Calculated properties

r2SCAN+SOC predicts that rhombohedral Nb₂GaC in R3̄m (at the lattice parameters of V₂GaC) has a theoretical band gap of 0.00 eV. r2SCAN+D3(BJ) predicts that beta-O has a theoretical band gap of 2.34 eV. DFT-LDA gives monoclinic Hf₂SnSe₄Te₂ in C2/m a theoretical band gap of 0.00 eV. DFT-LDA gives rhombohedral BiTl₂FeO₆ in R3 (remark: not the ground state) a theoretical band gap of 0.00 eV. r2SCANh predicts that monoclinic ordered In₀.₆Al₀.₃Ga₀.₁P in Pm ((100)-plane biaxial strain: -4.5%) has a theoretical band gap of 1.57 eV. DFT (PBEsol) predicts that BiZnSbO in P4/nmm has a theoretical band gap of 0.00 eV. DFT (PBEsol) gives cubic Ru in Fm3̄m ((111)-plane biaxial strain: +1%) a theoretical band gap of 0.00 eV. As measured, unstrained Ru (P63/mmc) has a band gap of 0 eV (a metal, no gap). HSE06 hybrid DFT predicts that delta-Pd₂Al₃ has a theoretical band gap of 0.00 eV. HSE06 hybrid DFT predicts that tetragonal perovskite KMnF₃ in I4/mcm (uniaxial [001] strain of -3%) (remark: not the ground state) has a theoretical band gap of 3.67 eV. DFT-LDA predicts that MgNi2Cl6 in C2/m has a theoretical band gap of 0.78 eV. evGW0@r2SCAN predicts that triclinic C₂H₁₈HgN₂O₁₂S₂ in P1̄ (under 1 GPa pressure) has a theoretical band gap of 6.86 eV. HSE06 hybrid DFT gives rhombohedral InSc₂Al₄N₇ in R3m a theoretical band gap of 2.69 eV. HSE06 hybrid DFT gives orthorhombic CsTlCu₂F₄ in I222 a theoretical band gap of 3.55 eV. DFT-LDA predicts that monoclinic Sr₂LuInTe₄ in P2/m (under 3 GPa pressure) has a theoretical band gap of 0.00 eV. WC gives tetragonal LaPdAs in I4₁md a theoretical band gap of 0.00 eV. DFT (PBEsol) gives cubic KReF₆ in Fm3̄m a theoretical band gap of 0.00 eV. HSE06 hybrid DFT gives trigonal GaPbIO₆ in P312 a theoretical band gap of 3.36 eV. r2SCAN meta-GGA predicts that cubic Ti₃Sn in Pm3̄m ((001)-plane biaxial strain: +0.8%) has a theoretical band gap of 0.00 eV. AM05 predicts that cubic double perovskite Ba₂BiTaO₆ has a theoretical band gap of 2.53 eV. In the lab, Ba2BiTaO6 (R-3) shows a band gap of 3.2 eV (film, 40 nm, optical absorption). r2SCAN meta-GGA predicts that KAg3CdC6N6 in P312 (+0.5% biaxial strain in the (0001) plane) has a theoretical band gap of 2.70 eV. DFT-LDA predicts that hexagonal AlBN₂ in P6̄m2 has a theoretical band gap of 2.28 eV. HSE06+D3(BJ) predicts that monoclinic C₆H₉N₃S₂ in P2₁ has a theoretical band gap of 2.62 eV. r2SCAN meta-GGA gives K3Li2Nb5O15 in P4/mbm (+1.5% biaxial strain in the (110) plane) a theoretical band gap of 2.10 eV. When unstrained K3Li2Nb5O15 (P4bm) is measured, the band gap is 3.2 eV (298 K). DFT-LDA gives cubic TaPtCoZn in F4̄3m (remark: not the ground state) a theoretical band gap of 0.00 eV. WC predicts that cubic Pb₂AlNbO₆ in Fm3̄m has a theoretical band gap of 2.56 eV. PBEsol+DMFT gives CrAl12 in Im-3 (on the lattice of CrPd12) a theoretical band gap of 0.00 eV. HSE06 hybrid DFT predicts that NiCu4Al2 in R-3m (+2.4% uniaxial strain along [11-20], other dimensions held) has a theoretical band gap of 0.00 eV. optB88-vdW gives cubic ordered Ge₀.₈₇₅Si₀.₁₂₅ in P4̄3m (remark: doubtful: the gap is so narrow that the bands may be crossed or inverted) a theoretical band gap of 0.07 eV. HSE06@PBE predicts that SnGe3Se3Te in Pm (+3.38% shear strain between [010] and [100]) has a theoretical band gap of 0.85 eV. r2SCAN meta-GGA gives hexagonal Mn in P6₃/mmc a theoretical band gap of 0.00 eV. Experiment gives Mn (β, P4132) a band gap of 0 eV (metallic, no gap). r2SCANh gives monoclinic Ag₂ZnGa₂S₅ in Cm ((001)-plane biaxial strain: -1.5%) a theoretical band gap of 1.68 eV. HISS gives cubic Ba₂UMnS₆ in Fm3̄m (uniaxial [110] strain of +1.5%) a theoretical band gap of 1.16 eV.